Compound; Symmetry; Functional; Atomic volume [Å³ per atom]; experimental value
NaBa3O; P63/mmc, hexagonal; r2SCAN; 41.8; -
Sr15Cu8CoO24; C2, monoclinic; r2SCAN+U; 14.3; -
alpha-phosphorus sesquisulfide; -; r2SCAN+rVV10; 24.5; volume 24.29 Å³/atom (diffraction)
Nb3Cr3N; Fd-3m, cubic; r2SCAN+rVV10; 13.3; -
TiW3; Fm-3m, cubic; PBEsol; 15.5; -
HfNb4Sb4; I4/m, tetragonal; PBEsol; 21.1; -
SrMg2In2; I4/mmm, tetragonal; r2SCAN+rVV10; 27.8; -
Sc3Pt4Al7; C2/m, monoclinic; r2SCAN; 17.0; -